Simulation summary

Cu2HgSnS2Se2 (C2, #5) / HSE06 / calculated widest band gap in the vicinity of the Fermi level: 0.535 eV / calculated electronic gap between occupied and empty levels: 0.535 eV
Sn2Cd2S2TeSe (Pmm2, #25) / MACE-MPA-0 (machine-learned potential) / alloy formation enthalpy from the Pmmn parent compounds SnCdSSe and SnCdSTe: 4.315 meV atom⁻¹
alpha-TeO2 (P41212) / HSE06 / calculated widest band gap in the vicinity of the Fermi level: 4.153 eV / calculated electronic gap between occupied and empty levels: 4.153 eV [experiment: optical gap = 3.69 eV (from a Tauc plot for an indirect gap, at room temperature, by diffuse reflectance, on a powder)]
silver thioaluminate (Pna2_1, #33), Se atom occupying a S lattice site (site 2 of 2), 1 out of 16 / PBEsol / calculated widest band gap in the vicinity of the Fermi level: 1.920 eV / calculated electronic gap between occupied and empty levels: 1.920 eV [experiment: undoped AgAlS2 (I-42d): band gap = 3.13 eV (single crystal, room-temperature gap)]
BaMo2F8 (Immm, #71) / mBEEF (remark: not the ground state) / largest on-site spin moment: 2.614 μB
Ga8Te4Se3S (P1), Si substituting for Ga (site 3 of 8), 1 in 16 / rVV10 (remark: doubtful) / total magnetic moment per cell: 0.331 μB / largest on-site spin moment: 0.035 μB
Hf2TiSe2Te4, neutral Ti-on-Te antisite (next to 3 Hf) in a sheet, 27-atom simulation cell / LDA / electronic density of states near the Fermi level (within about 0.4 eV): 0.604 states/eV per atom
MgGa2Te4 (R-3m, #166), neutral Mg-on-Te antisite (4-fold site), 28-atom simulation cell / r2SCAN+D3(BJ) / mean radial displacement of the defect's first coordination shell (positive outward): 0.192 angstrom / maximum atomic displacement in the host lattice: 0.246 angstrom